A neutral germanium-site vacancy (site 2 of 2) in Sn3CGe2 (P3m1, trigonal) (24-atom supercell) was studied in GGA-PBEsol, where its average displacement of first-nearest-neighbor atoms away from the defect site equals -0.441 angstrom and its maximum host-atom displacement equals 0.500 angstrom.
Measurements on bulk Sb2SeTe2 (alloy, R-3m) find a band gap of 0.38 eV (4.2 K, infrared transmission). Within r2SCAN+rVV10, an ultrathin sheet of Sb2SeTe2 (R3m, rhombohedral) (1 monolayer) is found to have a calculated lowest direct bandgap of 0.962 eV.
LiNbO2 (Cmcm) (under -1% of biaxial strain in the (11-20) plane) was studied in GGA-PBEsol, where its unit cell dimension a equals 2.903 angstrom, its lattice constant b equals 4.958 angstrom and its lattice parameter c equals 10.29 angstrom.
Neutral indium on the aluminum site in ordered LiIn0.5Al0.5S2 (I-4, tetragonal) (32-atom supercell) was studied in PW91, where its calculated widest gap in the density of states around EF equals 2.771 eV and its calculated HOMO-LUMO energy gap ΔEHL equals 2.771 eV.
Gold incorporated on the palladium sublattice in Sr2PdO3 (Immm, orthorhombic) (1-in-5 replacement) was studied in GGA-PBEsol, where its unit cell dimension a equals 3.496 angstrom, its lattice constant b equals 4.031 angstrom, its lattice parameter c equals 12.72 angstrom, its average of the 4 shortest interatomic distances from the doping site equals 2.048 angstrom and its ΔV/V (per-atom volumes) equals 1.042 %.
Within HSE, TiPtSi (F-43m, cubic) is found to have a calculated widest gap in the density of states around EF of 1.624 eV and a calculated HOMO-LUMO energy gap ΔEHL of 1.624 eV.
Within GGA-PBE, neutral germanium on the silicon site in ordered Si0.125Ge0.875 (P-42m, tetragonal) (biaxially strained by -1.5% in the (001) plane, supercell of 32 atoms, germanium-rich) is found to have a formation energy of 0.1 eV.
Within PBE+D4, a sheet of AlGaCl6 (C2) (1 layer) (remark: doubtful) is found to have an electron effective mass of 1.33 m₀.
Antimony incorporated on the phosphorus sublattice in antifluorite diiridium phosphide (1-in-8 replacement) was studied in rSCAN (remark: doubtful: it includes the strain energy of another functional's geometry), where its substitutional energy equals 2.3 eV.
the (010) InGa2P2As surface (Cm, monoclinic) (4.0 Å slab) was studied in r²SCAN, where its electron affinity equals 3.6 eV.
ordered Cs0.5K0.5Br (P-3m1, trigonal) was studied in PET-OMat-S (machine-learned potential), where its heat of formation equals -1.9 eV atom⁻¹.
Within rev-vdW-DF2, a sheet of Zr2TiSe6 (C2/m) (2 layers) is found to have a work function φ of 5.6 eV.
Within PBE+U, nitrogen incorporated on the oxygen sublattice (next to 1 Ge) in Ni4TiGeO8 (F-43m, cubic) (12.5% N doping) (remark: not the ground state) is found to have a total spin magnetic moment of the cell of 7 Bohr magnetons and a largest single-site spin moment (m_max) of 1.786 Bohr magnetons.
Within GGA-PBEsol, a neutral aluminum-site vacancy (site 3 of 3) in ordered Ga0.5Al0.5P (P3m1, trigonal) (36-atom supercell) is found to have a largest single-site spin moment (m_max) of 0.237 Bohr magnetons.
NbW3S4Se4 (Pm, monoclinic) was studied in DFT-LDA (remark: doubtful), where its D(E) averaged from about 0.4 eV below to about 0.4 eV above EF equals 0.252 states/eV per atom.
body-centered tetragonal tin (I4/mmm, tetragonal) was studied in GGA-PBEsol, where its D(E) averaged from about 0.4 eV below to about 0.4 eV above EF equals 0.524 states/eV per atom.